First-principles data

Crystal & Space group & Case & Method & Remark & Result & experiment \\
\hline
CoPd (11-20) surface & P-6m2 & slab thickness = 6.6 Å & HSE12s & - & work function 4.33 eV & - \\
PdAg$_2$F$_5$ & P-1 & neutral V$_\text{Pd}$ defect, 32-atom simulation cell & r2SCAN+D3(BJ)-ATM & - & net spin moment of the cell 0.000 μB; largest spin moment on one atom 0.643 μB & - \\
cubic Laves phase TiCr$_2$ & - & - & r2SCAN+rVV10+SOC & - & density of states within about 0.4 eV of the Fermi level 0.578 states/eV per atom & - \\
HgZn$_2$SeTe$_2$ & P3m1 & neutral V$_\text{Hg}$ defect (next to 4 Te), pure-element reservoirs, 36-atom supercell & PBEsol & - & formation energy 1.00 eV & - \\
Sr3PtSn3 & P-1 & Ge substituting for Sn (next to 1 Pt and 1 Sn), 1 in 12 & PBEsol & - & density of states within about 0.4 eV of the Fermi level 0.450 states/eV per atom & - \\
LaYAu4 & P4/mmm & (101) surface, 10.4 Å film & r²SCAN & - & surface energy 1.15 J/m² & - \\
Ta$_4$VMo & - & thin (110)-oriented layer, film thickness ~9 Å & r²SCAN & - & work function 4.77 eV & - \\
KAgInCl$_6$ & C2 & - & PBEsol & without LO-TO splitting & highest zone-center phonon frequency 283 cm⁻¹ & - \\
FrZnI3 & Cmc21 & (010) surface, 22.1 Å film & HSE06 & - & electron affinity 2.48 eV & - \\
Nb$_3$AlC$_2$N$_2$ & P3m1 & neutral V$_\text{N}$ defect (next to 3 Al and 1 Nb), 32-atom simulation cell & vdW-DF-cx & - & density of states within about 0.4 eV of the Fermi level 0.501 states/eV per atom & - \\
Hf$_2$WIrO$_8$ & Cmm2 & - & PBEsol & without LO-TO splitting & highest zone-center phonon frequency 777 cm⁻¹ & - \\
K2CdSnS4 & C2 & - & mBEEF & - & calculated band gap 2.61 eV & K2CdSnS4 (monoclinic): band gap = 2.2 eV \\
LiCaGaF6 & P312 & (11-20) surface, 7.6 Å film & sX-LDA & - & ionization potential 10.65 eV & - \\
YNi$_2$GeP & I4mm & neutral P$_\text{i}$ defect, 25-atom simulation cell & PBEsol & - & density of states within about 0.4 eV of the Fermi level 0.413 states/eV per atom & - \\
PdSn5 & Fmmm & Au substituting for Pd, 1 in 4 & HSEsol & - & density of states within about 0.4 eV of the Fermi level 0.394 states/eV per atom & - \\
RhTeCl & C2/m & - & r2SCAN+D3(BJ) & - & lattice constant a 13.02 Å; lattice constant b 3.667 Å; lattice constant c 6.663 Å; density 6.332 g/cm³; mean distance to the nearest neighbour 2.530 Å; β of the conventional cell 118.7 ° & b = 3.64 Å (X-ray diffraction, on the paper's own axes) \\
Pd (111) surface & Fm-3m & slab thickness = 4.5 Å & PBEsol & - & work function 5.36 eV & work function = 5.55 eV ((111) face) \\
W$_2$MoSiC$_4$ & P3m1 & - & r2SCAN+SOC & - & volume 12.1 Å³ per atom & - \\
Ca2InBi5 & I4/mmm & neutral In-on-Bi antisite (next to 8 Bi and 4 Ca), 32-atom cell & PBEsol & - & density of states within about 0.4 eV of the Fermi level 0.489 states/eV per atom & - \\
Ca2FeN2 & C2/m & (001) surface, 16.9 Å film & HSE06 & not the ground state & ionization potential 2.22 eV & - \\
CrMnPd$_6$ & P4/mmm & - & r2SCAN+rVV10 & - & density of states within about 0.4 eV of the Fermi level 1.065 states/eV per atom; spin polarisation near the Fermi level 22.54 %; largest spin moment on one atom 4.283 μB & - \\
Ti$_2$MoPd & Fm-3m & - & HSE06 & - & density of states within about 0.2 eV of the Fermi level 0.318 states/eV per atom; mean Fermi velocity 4.379 10⁵ m/s & - \\
TiRh$_3$ & Pm-3m & Sb$_\text{Rh}$ defect, on 1 of 24 sublattice sites & HSE06 & - & substitution energy -1.17 eV & - \\
CdZn$_7$S$_6$Se$_2$ & P1 & neutral V$_\text{Zn}$ defect (site 7 of 7), 32-atom simulation cell & r²SCAN & - & mean outward shift of the defect site's first shell of neighbours -0.025 Å; largest shift of a host atom 0.146 Å & - \\
TiIr & - & thin (010)-oriented layer, film thickness ca. 8 Å, Miller indices {110} in the underlying tetragonal lattice, Ni substitution at the outermost Ir positions & MS-PBEl & - & work function 3.96 eV & - \\
Li$_2$TiTeO$_6$ & R3 & - & MACE-MPA-0 (machine-learned potential) & - & volume 11.1 Å³ per atom & - \\
In3Ga2PSb4 & R3m & Bi substituting for Sb (site 2 of 4), 1 in 16 & N12 & doubtful: it includes the strain energy of another functional's geometry & substitution energy 0.37 eV & - \\
LiPbBr3 & P21/m & Na substituting for Li, 1 in 6 & HSE06 & - & calculated widest gap near the Fermi level 3.882 eV; calculated gap between filled and empty levels 3.882 eV & - \\
Rb$_2$NaZrOF$_5$ (100) surface & I4mm & slab thickness = 12.3 Å & HSE06 & - & calculated band gap 5.81 eV & - \\
MoN & P3m1 & Ti$_\text{Mo}$ defect, on 1 of 18 sublattice sites & r2SCAN+SOC & - & density of states within about 0.4 eV of the Fermi level 0.518 states/eV per atom & - \\
ScAuCuGa (110) surface & F-43m & slab thickness = 11.2 Å & HSE06 & - & calculated band gap 0.00 eV & - \\
Fe$_2$Pt$_3$Ni (110) surface & P4/mmm & slab thickness = 7.6 Å & r²SCAN & - & work function 4.99 eV & - \\